compound & symmetry & system & experiment & method & remark & calculated smallest direct gap [eV] \\
\hline
rhombohedral Sc₅Ga₂N₇ & R-3m & - & - & DFT-PBE & - & 1.358 \\
WS2 & - & sheet & - & GLLB-SC & - & 2.403 \\
cubic cesium silver indium chloride & Fm-3m & keeping the Cs₂AgInBr₆ lattice & - & LDA (VWN) & - & 1.103 \\
orthorhombic Ge₃Si₅ & Amm2 & ε_[010] = -0.8%, uniaxial & - & HSE06@PBE & - & 1.101 \\
tetragonal HfZr₃Se₈ & P-42m & - & - & DFT-PBEsol & - & 0.353 \\
monoclinic In₂AlGaO₆ & Cm & - & - & HSE06@PBE & - & 3.929 \\
trigonal AlIn₂N₃ & P-3m1 & keeping the AlSc₂N₃ lattice & - & DFT (LDA) & - & 2.220 \\
cubic LiCuS & F-43m & P = 12 GPa & - & DFT-PBEsol & - & 1.446 \\
monoclinic Y₂HfTiO₇ & Cm & P = 10 GPa & - & DFT-PBE & - & 2.941 \\
rock-salt gallium nitride & Fm-3m & (001) in-plane biaxial strain of -3% & unstrained GaN (2H, P63mc): band gap = 3.39 eV (300 K) & DFT-PBE & - & 2.400 \\
anatase hafnia & - & - & HfO2 (monoclinic, P21/c): smallest direct gap = 5.61 eV (powder, 300 K, diffuse reflectance) & DFT (LDA) & - & 4.541 \\
Ba2LaSbS6 & Fm-3m & - & - & PW91 & - & 0.319 \\
orthorhombic SnGeN₂ & Ima2 & ε_biax = +1.5% in the (001) plane, all other strains zero & - & PW91 & - & 1.531 \\
rhombohedral BePdF₆ & R-3 & (0001) in-plane biaxial strain of -3.6% & - & DFT-PBE & - & 1.604 \\
hafnium diselenide & - & 2D sheet & - & DFT-HSE06 & - & 2.239 \\
orthorhombic Ca₂OI₂ & Cmmm & - & - & revPBE & - & 2.333 \\
InScAlN3 & P3m1 & on the lattice of InGaAlN3 & - & PBE0 & - & 3.285 \\
orthorhombic SnSi₃O₈ & Cmmm & - & - & DFT-PBE & - & 3.056 \\
orthorhombic yttrium niobate & Cmmm & P = 2.5 GPa & YNbO4 (C2/c) at ambient pressure: band gap = 4.1 eV (powder, absorption edge and luminescence excitation) & PBE0@PBE & - & 5.159 \\
cubic potassium fluorosilicate & - & ε_[111] = +1.5%, uniaxial & unstrained K2SiF6 (Fm-3m): optical gap = 9.6 eV (powder, 7.3 K, exciton peak in synchrotron VUV luminescence excitation spectrum) & DFT-r2SCAN & - & 8.560 \\
AlB7N8 & Imm2 & - & - & GFN1-xTB (tight binding) & doubtful: it relaxed to a cell whose proportions differ from the given one's by over 8% & 0.890 \\
monoclinic Li₂TaNbO₆ & C2 & (100) in-plane biaxial strain of -0.5% & - & DFT-PBE & - & 3.775 \\
tetragonal HfZr₄O₁₀ & I4/m & - & - & DFT (LDA) & - & 3.509 \\
tetragonal Li₄SrSe₂Br₂ & P4/mmm & - & - & PBE0@PBE & - & 4.542 \\